Computed values

- SiO2, thin film exposing the (110) face, approximately 11 Å thick, with Se on the outermost O sites: DFT (LDA) electron affinity 4.3 eV
- InP, thin film exposing the (110) face, ≈8-Å-thick layer: LAK electron affinity 3.8 eV
- coloradoite (HgTe): MACE-MPA-0 (machine-learned potential) volume 37 Å³ per atom [experiment: volume = 33.70 Å³/atom (diffraction)]
- Ga3Al2PAs4 [R3m]: SevenNet-l3i5 (machine-learned potential) energy of formation -0.4 eV per atom
- GaAlNP [P3m1], Pb substituting for Ga, 25% Pb: DFT-PBEsol lattice constant c 5.863 Å, mean distance from the doped site to its 4 nearest neighbours 2.536 Å, change in volume per atom 10.97 %
- CsCl-type CsI, (110) face, 12.7 Å slab: DFT-PBE ionization potential 4.9 eV [experiment: CsI (Pm-3m): ionisation energy = 6.4 eV (photoemission threshold)]
- InGaPAs [R3m], neutral Ga interstitial, 28-atom cell, from the pure elements: PET-OMAD-S (machine-learned potential) defect formation energy 2.0 eV
- orthorhombic HfZrTiN3 [Imm2, no. 44], (010) face, 6.7 Å slab: MACE-MPA-0 (machine-learned potential) surface energy 1.4 J/m²